First-principles data

Within vdW-DF, the (010) face of Lu₂Sc₃N₅ (Immm) (film thickness 9.2 Å) is found to have an electron affinity of 3.06 eV. Within rev-vdW-DF2, the (11-20) surface of Cd2ZnTe3 (P3m1) (4.6 Å film) is found to have an electron affinity of 3.69 eV. Within PBE, the (11-20) surface of CdZn3O4 (P3m1) (5.0 Å film) is found to have an electron affinity of 4.60 eV. The (112̄0) face of CaAl₂Si₂ (P3̄m1) (film thickness 8.3 Å) was studied in PBEsol, where its electron affinity equals 3.57 eV. Within PBE+D3(BJ), the (112̄0) face of ordered AlP₀.₇₅As₀.₂₅ (R3m) (film thickness 3.9 Å) is found to have an electron affinity of 3.74 eV. The (11-20) surface of YAlO3 (R-3c) (8.0 Å film) was studied in HSE06@PBE, where its electron affinity equals 2.15 eV. The (010) face of CdP₂ (Pna2₁) (film thickness 11.0 Å) was studied in PBE, where its electron affinity equals 3.92 eV. The (110) surface of ScInN2 (P4/mmm) (4.6 Å film) was studied in PBE, where its electron affinity equals 3.77 eV. Within r2SCAN, the (110) surface of SnGe (F-43m) (6.6 Å film, hydrogen-capped) is found to have an electron affinity of 3.72 eV. An atomically thin sheet of ordered AlTe₀.₅S₀.₅ was studied in LAK (remark: doubtful), where its electron affinity equals 3.39 eV. Within PBEsol+D3, the (110) surface of 3C-SiC (F-43m) (6.2 Å film, hydrogen-capped) is found to have an electron affinity of 2.74 eV. Measurements on AlN (P63mc) find an electron affinity of 1.9 eV. Within HSE06@PBE, the (101̄0) face of 2H-AlN (film thickness 10.7 Å) is found to have an electron affinity of 2.56 eV. Within revPBE, an atomically thin sheet of TlF is found to have an electron affinity of 1.90 eV. Within HSEsol, the (100) face of LiCuO₂ (C2/m) (film thickness 12.5 Å) (remark: doubtful: the step to a band edge, which was taken from another method's bands, may not hold here) is found to have an electron affinity of 5.56 eV. Within WC, an atomically thin sheet of ordered GeS₀.₅Se₀.₅ (P2₁/m) (4 monolayers) is found to have an electron affinity of 3.73 eV. Within r2SCAN, the (110) surface of rock-salt YN (Fm-3m) (10.3 Å film) is found to have an electron affinity of 2.01 eV. Within HSE06, the (112̄0) face of SrMgSeTe (R3m) (film thickness 8.7 Å) is found to have an electron affinity of 2.51 eV. The (010) face of Si₂N₂O (Cmc2₁) (film thickness 11.1 Å) was studied in PBEsol, where its electron affinity equals 3.53 eV. Experimentally, SiO2 (amorphous) has an electron affinity of 0.9 eV (298 K). The (110) surface of stishovite (SiO2) (P42/mnm) (9.0 Å film) was studied in PBE, where its electron affinity equals 4.25 eV. Within LDA, an atomically thin sheet of CdI2-type PtO₂ (4 monolayers) is found to have an electron affinity of 5.88 eV. Measurements on the (110) surface of ZnSe (F-43m) find an electron affinity of 4.12 eV ((110) face, photoemission ionisation energy minus band gap). Within PBE0@PBE, the (110) surface of zinc-blende ZnSe (F-43m) (12.0 Å film) is found to have an electron affinity of 3.28 eV. Within PBE+D3(BJ), the (112̄0) face of GaAlO₃ (R3c) (film thickness 7.3 Å) is found to have an electron affinity of 4.88 eV. Within PBE+D3, the (11-20) surface of Hg2SSe (P3m1) (8.5 Å film) is found to have an electron affinity of 4.61 eV. The (010) face of Ba₃Cd₂Sb₄ (C2/m) (film thickness 4.9 Å) was studied in LDA, where its electron affinity equals 3.07 eV. Within LDA, the (110) face of C (Fd3̄m) (hydrogen-terminated film, 13.8 Å thick) is found to have an electron affinity of 1.13 eV. The (001) face of alpha-TeO₂ (film thickness 11.2 Å) was studied in PBEsol, where its electron affinity equals 3.06 eV. S(Te) (next to 1 Bi and 2 Sb) in a sheet of BiSbTe₃ (sublattice concentration 1/12) was studied in PBE (remark: doubtful), where its electron affinity equals 4.56 eV. Within PBE, an atomically thin sheet of HfSSe (P3m1) (3 monolayers) (remark: doubtful) is found to have an electron affinity of 5.16 eV. Within PBEsol, the (100) surface of HfSiO4 (Pmn21) (6.0 Å film) is found to have an electron affinity of 3.19 eV. Within PBEsol, the (112̄0) face of CuPt-ordered Ga₀.₅Al₀.₅As (R3m) (film thickness 8.0 Å) is found to have an electron affinity of 4.21 eV. The (112̄0) face of ordered Cd₀.₅Zn₀.₅Te (P3m1) (film thickness 4.5 Å) was studied in PBE, where its electron affinity equals 3.23 eV. Within PBEsol, the (11-20) surface of GaAlNP (P3m1) (5.2 Å film) is found to have an electron affinity of 4.11 eV.